Q: What does DFT-r2SCAN give for the dicobalt boride (312) surface (space group I4/mcm)?
A: The γ_surf is 2.78 J/m^2.

Q: What does DFT-PBEsol give for Ca1 Fe2 P2 (space group I4/mmm)?
A: The G is 96 GPa and the modulus of elasticity is 225 GPa.

Q: What does r²SCAN+rVV10 give for In3AsSe6 (space group P-1)?
A: The bulk modulus B is 26 GPa.

Q: What does DFT-r2SCAN give for As1 Re1 Ta1 W2 (space group P4/nmm)?
A: The formation enthalpy is -0.13 eV per atom.

Task: estimate the DFT-r2SCAN result for the Al2 B1 Mn1 (010) surface (space group Cmcm).
Answer: work function φ 4.58 eV

Task: estimate the DFT-r2SCAN result for RhHfF7 (space group P21/c).
Answer: magnetic moment 0.00 Bohr magnetons per atom

Q: What does an estimate of Ce³⁺'s light (PBEsol ΔSCF and a learned potential's force constants, scaled to measurement) give for O8 Sr6 Zr1 (space group Fm-3m)?
A: The predicted energy of the 5d–4f luminescence of Ce³⁺ is 2.41 eV.

Experiment gives Ag3 Sb1 (phase not stated) a density of 9.88 g/cm³.
Task: estimate the DFT-PBEsol result for Ag3 Sb1 (space group P6_3/mmc).
Answer: ρ 9.92 g cm⁻³, energy above the convex hull of competing phases 18 meV/atom and N(EF) 0.28 per eV per atom

Task: estimate the DFT-r2SCAN result for Nb1 Pd3 Te1 (space group Amm2).
Answer: max. atomic moment 0.10 μ_B, volume magnetization μ0M 0.01 T and magnitude of the spin polarisation of the Fermi-level density of states 4 %

Q: What does DFT-r2SCAN give for Bi23 Ir1 O36 (space group P1)?
A: The ρ is 9.50 g cm⁻³, the energy above the convex hull of competing phases is 31 meV/atom and the cohesive energy of the solid is 3.91 eV per atom.

Task: estimate the DFT-r2SCAN result for the cesium hydrogen selenide (001) surface (space group Pnna).
Answer: ionization energy (IE) calculated with a semilocal XC functional 4.39 eV and semilocal EA 0.95 eV

Task: estimate the DFT-r2SCAN result for As2 Cu1 Li4 Na1 (space group Cc).
Answer: calculated smallest direct gap 0.77 eV

Task: estimate the DFT-r2SCAN result for silver fluorosilicate (space group C2/m).
Answer: ρ 5.09 g cm⁻³, energy above the convex hull of competing phases -45 meV/atom and cohesive energy of the solid 4.21 eV per atom

Task: estimate the DFT-HSE06 result for Ca4 Lu2 O7 (space group R-3m).
Answer: calculated smallest direct gap 5.75 eV

Q: What does DFT-r2SCAN give for As6 B7 Ge6 N7 (space group P-6)?
A: The formation enthalpy is -0.76 eV per atom.

Q: What does DFT-r2SCAN give for As1 B1 Ge14 Ni16 (space group Pm)?
A: The G is 67 GPa and the modulus of elasticity is 175 GPa.